Formula  Space group  Case  Method  Remark  Result  experiment
Tl3SbTe3  R3m  -  DFT (PBEsol)  -  elastic stiffness constant C11 27.99 GPa; elastic stiffness constant C12 9.17 GPa; elastic stiffness constant C13 22.54 GPa; elastic stiffness constant C33 25.89 GPa; elastic stiffness constant C44 9.55 GPa  -
ZnHgSSe  R3m  +2% uniaxial strain along [0001], other dimensions held  HSE06@PBE  -  computed electronic band gap 1.12 eV  -
CdBe3SeTe3  Pmm2  -  DFT (PBEsol)  -  lowest zone-center optical phonon frequency (negative if imaginary) 52.20 cm-1  -
BaTiV2O8  I-4m2  -  DFT-LDA  -  a-axis length 7.197 angstrom; cell parameter along the c axis 6.039 angstrom; volumetric mass density 4.407 g/cm^3; mean nearest-neighbor separation 1.813 angstrom; smallest first-neighbour distance of titanium 2.113 angstrom; maximum first-shell Ti–neighbour separation r_max 2.204 angstrom  -
Mo3W4  Fmm2  -0.5% biaxial strain in the (001) plane  DFT (PBEsol)  -  electronic density of states near the Fermi level (within about 0.2 eV) 0.539 states/eV per atom; total energy per atom referenced to zero strain 1.332 meV atom⁻¹; mean in-plane stress σ∥ (positive = tensile) -2.646 GPa  -
AgAsNF  R3m  -  GW (G0W0@PBE)  -  computed electronic band gap 1.32 eV  -
rhombohedral perovskite NbKO3  -  -1.6% uniaxial strain along [11-20]  HSE06@PBE  -  computed minimum direct band gap 4.816 eV  -
TaOsMgZn  P4mm  at 8 GPa  PET-OMAD-S (machine-learned potential)  -  average volume per atom 15.0 A^3/atom  -
CuNiPt  P3m1  -  DFT (PBEsol)  -  average volume per atom 12.6 A^3/atom  -
PbSn3SeS3  Pm-3m  -  DFT (PBEsol)  -  energy relative to the ordered P4/mmm structure -7.104 meV atom⁻¹  -
Ga2AlP3  I-4m2  +1.5% biaxial strain in the (001) plane, other dimensions held  HSE06@PBE  -  computed minimum direct band gap 2.397 eV  -
Mo2TiZrSi4  Pmm2  -  r2SCAN meta-GGA  -  computed electronic band gap 0.00 eV  -
Co2FeMn  P4/mmm  -  DFT-LDA  -  magnetic moment 2.24 Bohr magnetons per atom  -
Nb2TaC3  Immm  -1.5% uniaxial strain along [001]  r2SCAN meta-GGA  -  average volume per atom 11.1 A^3/atom  -
PtVS2Se2  -  isolated sheet, on the lattice of SnPtS2Se2  DFT (PBEsol)  doubtful  electronic density of states near the Fermi level (within about 0.2 eV) 0.402 states/eV per atom; spin polarization near EF 86.09 %  -
Na3H6NbO7  R3  -  MACE-MPA-0 (machine-learned potential)  -  lowest zone-center optical phonon frequency (negative if imaginary) 112.7 cm-1  -
InAgSeS  I2_12_12_1  +1% biaxial strain in the (010) plane  PBE+D4  doubtful: the gap is so narrow that the bands may be crossed or inverted  computed electronic band gap 0.09 eV  -
ZnBa2TeO6  Fm-3m  +2% biaxial strain in the (001) plane, other dimensions held  HSE06@PBE  -  computed electronic band gap 2.06 eV  unstrained ZnBa2TeO6 (12-layer polytype, R-3m): band gap 3.52 eV (powder, UV-visible absorption)
antiperovskite AlGd3C  -  -0.5% biaxial strain in the (001) plane  revPBE  -  electronic density of states near the Fermi level (within about 0.2 eV) 0.517 states/eV per atom; spin polarization near EF -24.67 %; maximum local spin moment 7.207 μ_B  -
Ni2SiO4  Fd-3m  spins ferromagnetic  B3LYP  -  computed electronic band gap 4.36 eV  -
IrCo3  Pmm2  -  DFT (PBE)  -  magnetic moment 1.30 Bohr magnetons per atom  -
SnSe2  -  isolated sheet  DFT (PBEsol)  -  directionally averaged hole effective mass (harmonic mean) 0.341 mₑ  -
Mg3HgS2Se2  Cmm2  -  r2SCAN+D3(BJ)  -  E_form -1.23 eV/atom  -
Ga3Ag2  P-3m1  -  DFT (PBE)  -  E_form 0.05 eV/atom  -